DFT results

Formula & Space group & System & Functional & Result & lab value \\
\hline
YScCo2Ga10 & Pmmm & - & PET-OMat-S (machine-learned potential) & lowest zone-center optical phonon frequency (negative if imaginary) 51.47 1/cm & - \\
ordered Mg0.5Zn0.5Se & P3m1 & - & MACE-MPA-0+D3(BJ) (machine-learned potential) & lowest zone-center optical phonon frequency (negative if imaginary) 47.39 1/cm & - \\
InCuGa2O4 & P-6m2 & - & DFT (PBE) & lowest zone-center optical phonon frequency (negative if imaginary) 45.47 1/cm & - \\
alpha-cristobalite silica & P41212 & +1.5% shear strain between [110] and [001] & DFT (PBEsol) & lowest zone-center optical phonon frequency (negative if imaginary) 32.37 1/cm & - \\
Na3As-type rubidium arsenide & - & -2% biaxial strain in the (0001) plane & MACE-MPA-0 (machine-learned potential) & lowest zone-center optical phonon frequency (negative if imaginary) 36.32 1/cm & - \\
HfCoSi4 & Amm2 & - & MACE-MPA-0 (machine-learned potential) & lowest zone-center optical phonon frequency (negative if imaginary) -104.5 1/cm & - \\
zirconium disulfide & - & atomically thin sheet, -2% biaxial strain in its plane & DFT (PBE) & lowest zone-center optical phonon frequency (negative if imaginary) 149.2 1/cm & - \\
TiCoSi & P-62m & +0.5% biaxial strain in the (0001) plane & SevenNet-0 (machine-learned potential) & lowest zone-center optical phonon frequency (negative if imaginary) 104.6 1/cm & - \\
CuPt-ordered In0.5Ga0.5P & R3m & +1.5% biaxial strain in the (0001) plane, other dimensions held & GFN1-xTB (tight binding) & lowest zone-center optical phonon frequency (negative if imaginary) 56.65 1/cm & - \\
AlB2-type vanadium diboride & - & -0.8% uniaxial strain along [1-100] & DFT (PBE) & lowest zone-center optical phonon frequency (negative if imaginary) 465.4 1/cm & - \\
WTiO4 & Cmmm & - & PET-OMAD-S (machine-learned potential) & lowest zone-center optical phonon frequency (negative if imaginary) 22.50 1/cm & - \\
HfPtS4 & P2/m & - & optB88-vdW & lowest zone-center optical phonon frequency (negative if imaginary) -72.81 1/cm & - \\
ordered Ga0.5Al0.5As0.5Sb0.5 & P3m1 & - & rVV10 & lowest zone-center optical phonon frequency (negative if imaginary) 47.52 1/cm & - \\
B4 zinc oxide & - & - & DFT (PBEsol) & lowest zone-center optical phonon frequency (negative if imaginary) 94.81 1/cm & - \\
TiMoRu2 & P4/mmm & - & PET-OMAD-S (machine-learned potential) & lowest zone-center optical phonon frequency (negative if imaginary) 137.8 1/cm & - \\
NbWMo2 & Fm-3m & - & DFT (PBE) & lowest zone-center optical phonon frequency (negative if imaginary) 181.9 1/cm & - \\
Hf4ZrCN4 & R3m & - & SevenNet-l3i5 (machine-learned potential) & lowest zone-center optical phonon frequency (negative if imaginary) 68.86 1/cm & - \\
hafnium silicate & Cmmm & -0.75% uniaxial strain along [001] & PET-OMat-S (machine-learned potential) & lowest zone-center optical phonon frequency (negative if imaginary) 147.9 1/cm & - \\
B3PAs2 & Imm2 & +0.8% biaxial strain in the (100) plane & PET-MAD-S 1.6 (machine-learned potential) & lowest zone-center optical phonon frequency (negative if imaginary) 183.4 1/cm & - \\
wurtzite lithium chloride & - & - & DFT (PBEsol) & lowest zone-center optical phonon frequency (negative if imaginary) 72.38 1/cm; average electronic part of the relative permittivity 2.540; directionally averaged long-wavelength refractive index 1.594; birefringence (n_e − n_o) 0.009 & LiCl (Fm-3m): electronic permittivity 2.79, refractive index 1.662 (at 589.3 nm, immersion method) \\
beta-Si3N4 & P63/m & +3.6% uniaxial strain along [1-100], other dimensions held & DFT (PBE) & lowest zone-center optical phonon frequency (negative if imaginary) 182.2 1/cm; average electronic part of the relative permittivity 4.341; directionally averaged long-wavelength refractive index 2.084 & unstrained Si3N4 (P63/m): electronic permittivity 4; unstrained Si3N4 (β, P63/m): refractive index 2.04 (single crystal, at 589 nm, along c, immersion) \\
ordered In0.5Sc0.5N & P3m1 & - & DFT-LDA & lowest zone-center optical phonon frequency (negative if imaginary) 123.4 1/cm; average electronic part of the relative permittivity 6.807; directionally averaged long-wavelength refractive index 2.609 & - \\
K2ScCuI6 & Fm-3m & - & DFT (PBEsol) & lowest zone-center optical phonon frequency (negative if imaginary) -35.15 1/cm & - \\
zinc blende ZnSe & - & -1% biaxial strain in the (111) plane & DFT (PBE) & lowest zone-center optical phonon frequency (negative if imaginary) 197.8 1/cm & - \\